Calculated properties

- InGaN₂ in P4̄m2, ε_biax = -1% in the (100) plane: SCAN0 calculated energy band gap 2.3 eV [experiment: In0.5Ga0.5N (alloy, wurtzite, P63mc): band gap 1.75 eV (film, 295 K, optical absorption)]
- MgGa₂Se₂STe in P1: DD-r2SCANH+SOC calculated energy band gap 3.1 eV
- TiCrN in P4/nmm: PET-OMat-S (machine-learned potential) elastic modulus C44 124.4 GPa, Voigt-Reuss-Hill Poisson ratio ν_VRH 0.243, longitudinal wave speed cL in a polycrystal 8.484 km s⁻¹, S-wave velocity of the polycrystalline material 4.944 km s⁻¹, ΘD (elastic) 746.1 K
- Li4SrSb2 in R-3m, +3% shear strain between [1-100] and [0001]: HSE06 calculated energy band gap 1.1 eV
- Mg3Cu2In in P4/mmm, +1.5% biaxial strain in the (001) plane: PBEsol (remark: doubtful: the k-mesh, or the interpolation on it, may be too coarse; without LO-TO splitting) highest Γ-point phonon frequency 273 1/cm
- Zr₄AlC₂As in P6̄m2: PBEsol electron-phonon resistivity at 300 K 36 μΩ cm
- CoNiAgCu in Pmm2: r2SCAN+rVV10 density of electronic states g(E) within roughly 0.2 eV on either side of the Fermi level 0.671 states/eV per atom, average electron speed at the Fermi level 3.833 10⁵ m/s, spin polarization ratio near the Fermi energy -58.30 %, largest atomic spin magnetic moment 2.079 μB
- Ga₆PSb₅ in Pmm2: r2SCAN E_form -0.2 eV atom⁻¹
- Ru₂PdPtO₈ in Immm: PBEsol softest optical mode frequency at q = 0 (negative if unstable) -64.48 1/cm
- Zr₃BN in R3̄: SevenNet-l3i5 (machine-learned potential) bulk elastic modulus 167 GPa
- KRhS₂ in P3̄m1: HSE06 calculated minimum direct energy gap 2.504 eV
- Sc₄GaAl₃N₈ in R3m: r2SCAN E_form -1.6 eV atom⁻¹
- Hf₄BN₃ in Pm3̄m: PET-OMAD-S (machine-learned potential) (remark: without LO-TO splitting) highest Γ-point phonon frequency 639 1/cm
- Sc₄BiAs₂Te in Cmmm: MS1 volume per atom 24 Å³/atom
- TiPt₂Se₆ in P3̄m1: rVV10 volume per atom 22 Å³/atom
- SnPtSe₄ in Imma: HSE06 calculated energy band gap 1.1 eV